First-principles data

Y3NiGa3Si2 (P-62m); DFT (PBEsol); atomic volume 18.2 Å³/atom
hexagonal ScCu2Al3 (P6/mmm); HSE06 hybrid DFT; calculated Eg 0.00 eV
rhombohedral ScBN2 (R3m); DFT (PBEsol); lowest zone-center optical phonon frequency (negative if imaginary) -123.7 1/cm; direction-averaged optical dielectric constant 7.553; static refractive index n(0) averaged over directions 2.748; birefringence (ne − no) -0.109
rhombohedral GdScO2 (R-3m); DFT (PBEsol); elastic stiffness c44 47.66 GPa; largest single-site spin moment (m_max) 6.848 Bohr magnetons; Voigt-Reuss-Hill Poisson ratio ν_VRH 0.308; isotropic aggregate VP 5.728 km/s; transverse sound velocity vt of the polycrystalline aggregate 3.014 km/s; Debye temperature from elastic wave velocities 390.5 K
monoclinic Zn2HgSbI3 (Pm); DFT (PBEsol); atomic volume 36.7 Å³/atom
monoclinic SrC2 (C2/m); HSE06 hybrid DFT; atomic volume 19.3 Å³/atom; vs experiment: SrC2 (I4/mmm): volume = 19.09 Å³/atom (diffraction)
LaNiO2 (P4/mmm), -3% biaxial strain in the (100) plane, other dimensions held; DFT (PBEsol); average DOS within approximately ±0.2 eV of the Fermi level 0.312 states/eV per atom; average Fermi velocity 4.986 10⁵ m/s; largest single-site spin moment (m_max) 0.000 Bohr magnetons; E_strain 29.52 meV/atom; mean in-plane stress (negative in compression) -13.60 GPa
trigonal Hf2SnO6 (P-31m); DD-r2SCANH+SOC; calculated Eg 5.22 eV